Calculated properties

At the DFT-PBE level, TiGeO₄ (Pmmm) (-1% uniaxial strain along [100]) shows an atomic volume of 10 Å3/atom.

At the CHGNet 0.3.0 (machine-learned potential) level, diamond cubic silicon (Fd3̄m) shows an atomic volume of 20 Å3/atom. In experiments on it, the volume is 20.02 Å³/atom (298 K, diffraction).

According to PET-OMAD-S (machine-learned potential), the lead aluminum niobium oxide Pb₂AlNbO₆ (P4/mmm) (+2% biaxial strain in the (100) plane) has an atomic volume of 12 Å3/atom.

According to DFT-PBE, the hafnium molybdenum titanium oxide HfMoTi₂O₈ (P422) has an atomic volume of 10 Å3/atom.

At the MACE-MPA-0 (machine-learned potential) level, the hafnium titanium niobium nitride HfTiNbN₃ (I4mm) shows an atomic volume of 11 Å3/atom.

According to DFT (r2SCAN), the lithium aluminum niobium oxide LiAlNb₂O₆ (Pmm2) (at 2 GPa) has an atomic volume of 11 Å3/atom.

According to GFN1-xTB (tight binding), the cobalt nickel silicide CoNi₄Si₁₀ (R3̄m) (-2% uniaxial strain along [0001]) has an atomic volume of 15 Å3/atom.

According to DFT (r2SCAN), the potassium scandium hafnium oxide KScHf₂O₆ (P4/mmm) has an atomic volume of 13 Å3/atom.

At the DFT-PBE level, lithium osmate (R3̄c) shows an atomic volume of 10 Å3/atom.

According to vdW-DF-cx, PbSe (Cmcm) has an atomic volume of 29 Å3/atom. As measured, PbSe (Fm-3m) has a volume of 28.67 Å³/atom (298 K, diffraction).

According to PET-OMat-S (machine-learned potential), the cobalt copper antimonide Co₃Cu₃Sb₂ (P4mm) has an atomic volume of 14 Å3/atom.

According to rigid-ion Morse (force field), SnGeTi₂O₈ (P3) has an atomic volume of 23 Å3/atom.

According to SevenNet-l3i5 (machine-learned potential), cadmium selenate (Cmcm) has an atomic volume of 15 Å3/atom.

According to DFT (r2SCAN), BaTaPO₂ (P4/mmm) has an atomic volume of 17 Å3/atom.

According to CHGNet 0.3.0+D3(BJ) (machine-learned potential), the lithium bismuth vanadium oxide LiBiV₄O₁₂ (P1̄) (at 7.5 GPa) has an atomic volume of 11 Å3/atom.

According to DFT-PBEsol, the sodium lanthanum tantalum oxide NaLaTa₂O₆ (P4/mmm) has an atomic volume of 13 Å3/atom.